Calculated properties

## triclinic MoO3 in P-1, without spin polarization
r²SCAN+rVV10 results
ρ: 4.44 g/cc
cohesive energy of the solid: 5.68 eV atom⁻¹
expt.: MoO3 (orthorhombic, Pnma): density = 4.69 g/cm³, cohesive energy = 2136 kJ/mol (atomization energy at 0 K)

## orthorhombic NbLi2NaO4 in Pmn2_1
r²SCAN results
bulk modulus K: 55 GPa

## cubic perovskite MgKBr3
r²SCAN+rVV10 results
atomic volume: 29.2 Å3/atom

## tetragonal PbO in P-42_1m
HSE06 results
calculated energy band gap: 2.65 eV
expt.: PbO (α-PbO litharge, tetragonal, P4/nmm): band gap = 1.92 eV

## monoclinic FeCuGe2N4 in Pc
HSE06 results
calculated energy band gap: 2.15 eV

## cubic MnF3 in Pm-3m
r²SCAN+U results
atomic volume: 14.1 Å3/atom
expt.: MnF3 (C2/c): volume = 12.55 Å³/atom (diffraction)

## orthorhombic FeMnNiO4 in Imma
r²SCAN+U results
atomic volume: 10.4 Å3/atom

## orthorhombic MnW4B5 in Cmcm
r²SCAN results
remark: the magnetic order is undecided
magnetization M: 0.24 Bohr magnetons per atom

## monoclinic GdBO3 in P2_1/c
r²SCAN results
atomic volume: 11.9 Å3/atom
expt.: GdBO3 (P63/mmc): volume = 12.60 Å³/atom (diffraction)

## CaCrSb in P4/nmm
r²SCAN results
ρ: 4.77 g/cc
energy above the convex hull of competing phases: 28 meV per atom
cohesive energy of the solid: 3.41 eV atom⁻¹

## rhombohedral ZrPbO3 in R3c
an optimally tuned hybrid (PBE-based, with a spin-orbit correction) results
calculated optimally tuned hybrid-functional separation between the lowest direct gap and the fundamental gap: 0.00 eV

## orthorhombic PON in I2_12_12_1
r²SCAN results
magnetization M: 0.00 Bohr magnetons per atom

## orthorhombic TiLa2H2O4 in Fmm2
r²SCANh results
atomic volume: 12.5 Å3/atom

## rhombohedral GaPoI in R3m
r²SCAN+rVV10 results
ρ: 6.17 g/cc
cohesive energy of the solid: 2.68 eV atom⁻¹

## triclinic Ba4Cs2I9 in P-1
r²SCAN+rVV10 results
atomic volume: 47.0 Å3/atom

## tetragonal NbHfB2 in P4/mmm
r²SCAN results
E_form: -0.59 eV atom⁻¹

## tetragonal Ga8CuSc2 in P4/mmm
r²SCAN results
magnetization M: 0.00 Bohr magnetons per atom

## ScSi2 in Cmcm
r²SCAN results
elastic shear modulus: 74 GPa
modulus of elasticity: 175 GPa

## orthorhombic FeBaON in Cmce
r²SCAN results
maximum on-site magnetic moment: 3.03 μ_B
Js: 0.00 T
magnetic energy difference ΔE = E_other − EFM (lowest-energy other order): -467 meV per magnetic atom

## VTcB2 in Pmc21
r²SCAN results
magnetization M: 0.00 Bohr magnetons per atom

## hexagonal InZnNi3Ca in P-62m
r²SCAN results
atomic volume: 16.0 Å3/atom

## LaCd3Bi3 in Cm
r²SCAN results
calculated energy band gap: 0.00 eV

## YPd2O4 in I41/a
r²SCAN results
magnetization M: 0.00 Bohr magnetons per atom

## tetragonal Ni3Mn in I4/mmm
r²SCAN results
E_form: -0.13 eV atom⁻¹